orthorhombic Sr2SnZrO6 (Pmm2, #25) was studied in PBEsol, where its lattice parameter along the a axis equals 4.107 Å, its b-axis length equals 8.155 Å, its unit-cell parameter c equals 4.117 Å, its theoretical density equals 5.795 g/cc, its average nearest-neighbor distance ⟨d_NN⟩ equals 2.186 Å and its shortest Sn–neighbor distance in the first coordination shell equals 2.018 Å.
trigonal ordered Cd0.25Zn0.75S0.75Se0.25 (P3m1, #156) (+3% biaxial strain in the (0001) plane) was studied in PBEsol, where its lattice parameter along the a axis equals 4.026 Å, its unit-cell parameter c equals 12.65 Å, its theoretical density equals 4.522 g/cc, its average nearest-neighbor distance ⟨d_NN⟩ equals 2.384 Å, its shortest S–neighbor distance in the first coordination shell equals 2.322 Å and its maximum first-shell bond length around sulfur equals 2.526 Å.
Ge2ScSb3Se8 (C222) was studied in PBEsol, where its lattice parameter along the a axis equals 7.907 Å, its b-axis length equals 11.07 Å, its unit-cell parameter c equals 7.916 Å, its theoretical density equals 5.692 g/cc and its average nearest-neighbor distance ⟨d_NN⟩ equals 2.735 Å.
rhombohedral HfZrCN (R3m, #160) was studied in PBEsol, where its lattice parameter along the a axis equals 3.246 Å, its unit-cell parameter c equals 31.73 Å, its theoretical density equals 10.18 g/cc and its average nearest-neighbor distance ⟨d_NN⟩ equals 2.261 Å.
orthorhombic ordered Sn0.5Ge0.5O2 (Cmmm, #65) (+0.5% uniaxial strain along [100]) was studied in PBE, where its lattice parameter along the a axis equals 6.560 Å, its b-axis length equals 6.650 Å, its unit-cell parameter c equals 3.080 Å, its theoretical density equals 6.313 g/cc, its average nearest-neighbor distance ⟨d_NN⟩ equals 1.956 Å and its shortest Ge–neighbor distance in the first coordination shell equals 1.919 Å.
Within PBE+D3(BJ), hexagonal GaAl2BN4 (P-6m2, #187) (at 2 GPa) is found to have a lattice parameter along the a axis of 3.042 Å, a unit-cell parameter c of 11.34 Å, a theoretical density of 3.482 g/cc, an average nearest-neighbor distance ⟨d_NN⟩ of 1.757 Å, a shortest Al–neighbor distance in the first coordination shell of 1.757 Å and a maximum first-shell bond length around aluminum of 1.757 Å.
orthorhombic Pt3Cu (Pmmm, #47) was studied in PBE, where its lattice parameter along the a axis equals 2.766 Å, its b-axis length equals 3.916 Å, its unit-cell parameter c equals 5.485 Å, its theoretical density equals 18.14 g/cc, its average nearest-neighbor distance ⟨d_NN⟩ equals 2.710 Å and its shortest Cu–neighbor distance in the first coordination shell equals 2.742 Å.
Experiment gives LiLa2RuO6 (P21/c) a = 5.556, b = 5.598 Å (powder, 300 K, neutron diffraction, on the paper's own axes). double perovskite LiLa2RuO6 (-1.5% biaxial strain in the (100) plane) was studied in PBE (remark: not the ground state), where its lattice parameter along the a axis equals 5.572 Å, its b-axis length equals 5.690 Å, its unit-cell parameter c equals 9.471 Å, its theoretical density equals 6.464 g/cc, its average nearest-neighbor distance ⟨d_NN⟩ equals 2.064 Å and its shortest Ru–neighbor distance in the first coordination shell equals 1.960 Å.
monoclinic Ba2LaTaO6 (C2/m, #12) (-1% biaxial strain in the (001) plane) was studied in PBEsol, where its lattice parameter along the a axis equals 10.37 Å, its b-axis length equals 6.000 Å, its unit-cell parameter c equals 6.167 Å, its theoretical density equals 7.248 g/cc, its average nearest-neighbor distance ⟨d_NN⟩ equals 2.177 Å and its shortest O–neighbor distance in the first coordination shell equals 2.000 Å.
monoclinic MoCrSe6 (Pm, #6) (at 4.5 GPa) was studied in rVV10, where its lattice parameter along the a axis equals 5.551 Å, its b-axis length equals 6.796 Å, its unit-cell parameter c equals 5.910 Å, its theoretical density equals 5.298 g/cc, its average nearest-neighbor distance ⟨d_NN⟩ equals 2.245 Å and its shortest Cr–neighbor distance in the first coordination shell equals 2.153 Å.
monoclinic CoNiGeSi (P21, #4) (+3.6% uniaxial strain along [010]) was studied in PBE, where its lattice parameter along the a axis equals 4.519 Å, its b-axis length equals 4.750 Å, its unit-cell parameter c equals 4.521 Å, its theoretical density equals 7.473 g/cc, its average nearest-neighbor distance ⟨d_NN⟩ equals 2.352 Å and its shortest Co–neighbor distance in the first coordination shell equals 2.319 Å.
Ti3Co3GeSi2 (P-6) (+2.4% uniaxial strain along [1-100]) was studied in LDA, where its lattice parameter along the a axis equals 6.065 Å, its unit-cell parameter c equals 3.594 Å, its theoretical density equals 6.607 g/cc, its average nearest-neighbor distance ⟨d_NN⟩ equals 2.379 Å, its shortest Si–neighbor distance in the first coordination shell equals 2.290 Å and its maximum first-shell bond length around silicon equals 2.572 Å.
Within PBE+D3(BJ), monoclinic InTaAs2Cl2 (Pm, #6) (+1.6% biaxial strain in the (001) plane) is found to have a lattice parameter along the a axis of 6.095 Å, a b-axis length of 3.675 Å, a unit-cell parameter c of 7.065 Å, a theoretical density of 5.437 g/cc, an average nearest-neighbor distance ⟨d_NN⟩ of 2.550 Å and a shortest As–neighbor distance in the first coordination shell of 2.470 Å.
Within r2SCAN, rhombohedral TaNbVC2 (R3m, #160) (+0.75% uniaxial strain along [0001]) is found to have a lattice parameter along the a axis of 3.087 Å, a unit-cell parameter c of 21.82 Å, a theoretical density of 9.647 g/cc, an average nearest-neighbor distance ⟨d_NN⟩ of 2.145 Å, a shortest Ta–neighbor distance in the first coordination shell of 2.145 Å and a maximum first-shell bond length around tantalum of 2.145 Å.
L12 NbCo3 (Pm-3m) (at 7.5 GPa) was studied in PBEsol, where its lattice parameter along the a axis equals 3.558 Å, its theoretical density equals 9.939 g/cc, its average nearest-neighbor distance ⟨d_NN⟩ equals 2.516 Å and its average Co-site bond length (12 nearest neighbors) equals 2.516 Å.
Within PBEsol, rhombohedral ordered Sc0.6In0.4N (R-3m, #166) (+1% uniaxial strain along [0001]) is found to have a lattice parameter along the a axis of 3.215 Å, a unit-cell parameter c of 39.57 Å, a theoretical density of 6.109 g/cc, an average nearest-neighbor distance ⟨d_NN⟩ of 2.266 Å, a shortest In–neighbor distance in the first coordination shell of 2.311 Å and a maximum first-shell bond length around indium of 2.314 Å.
Within PBE, Sc4Ga3BN8 (Pm) (at 6 GPa) is found to have a lattice parameter along the a axis of 5.864 Å, a b-axis length of 3.322 Å, a unit-cell parameter c of 9.788 Å, a theoretical density of 4.457 g/cc, an average nearest-neighbor distance ⟨d_NN⟩ of 1.882 Å and a shortest Ga–neighbor distance in the first coordination shell of 1.898 Å.
cubic ZrPtGe (F-43m, #216) (at 2 GPa) was studied in PBEsol, where its lattice parameter along the a axis equals 6.109 Å, its theoretical density equals 10.46 g/cc, its average nearest-neighbor distance ⟨d_NN⟩ equals 2.645 Å, its shortest Zr–neighbor distance in the first coordination shell equals 2.645 Å, its maximum first-shell bond length around zirconium equals 2.645 Å and its (V − V_0)/V_0 equals -1.212 %.
tetragonal BiScO3 (P4mm, #99) (at 16 GPa) was studied in PBEsol, where its lattice parameter along the a axis equals 3.794 Å, its unit-cell parameter c equals 4.293 Å, its theoretical density equals 8.112 g/cc, its average nearest-neighbor distance ⟨d_NN⟩ equals 2.021 Å, its shortest Sc–neighbor distance in the first coordination shell equals 1.915 Å and its maximum first-shell bond length around scandium equals 1.981 Å.
TiNbGe2 (Cmmm) (at 7.5 GPa) was studied in r2SCAN, where its lattice parameter along the a axis equals 3.601 Å, its b-axis length equals 4.621 Å, its unit-cell parameter c equals 7.506 Å, its theoretical density equals 7.607 g/cc, its average nearest-neighbor distance ⟨d_NN⟩ equals 2.580 Å and its shortest Ti–neighbor distance in the first coordination shell equals 2.560 Å.
tetragonal PtCoB2 (I-4m2, #119) (+0.5% biaxial strain in the (001) plane) was studied in PBE, where its lattice parameter along the a axis equals 3.184 Å, its unit-cell parameter c equals 14.90 Å, its theoretical density equals 12.12 g/cc, its average nearest-neighbor distance ⟨d_NN⟩ equals 1.996 Å, its shortest Pt–neighbor distance in the first coordination shell equals 2.304 Å and its maximum first-shell bond length around platinum equals 2.811 Å.
Within PBE, CaPbHfTiO6 (I-4) is found to have a lattice parameter along the a axis of 5.610 Å, a unit-cell parameter c of 8.125 Å, a theoretical density of 7.397 g/cc and an average nearest-neighbor distance ⟨d_NN⟩ of 2.108 Å.
Within PBEsol, Sn3GeO8 (C2/m) is found to have a lattice parameter along the a axis of 9.313 Å, a b-axis length of 6.278 Å, a unit-cell parameter c of 4.710 Å, a theoretical density of 6.714 g/cc, an average nearest-neighbor distance ⟨d_NN⟩ of 1.968 Å and a lattice angle β of the conventional cell of 90.22 degrees.
Within r2SCAN, ZrTi3Si8 (Amm2) (-0.75% uniaxial strain along [100]) is found to have a lattice parameter along the a axis of 7.122 Å, a b-axis length of 3.582 Å, a unit-cell parameter c of 13.92 Å, a theoretical density of 4.298 g/cc, an average nearest-neighbor distance ⟨d_NN⟩ of 2.497 Å and a shortest Si–neighbor distance in the first coordination shell of 2.356 Å.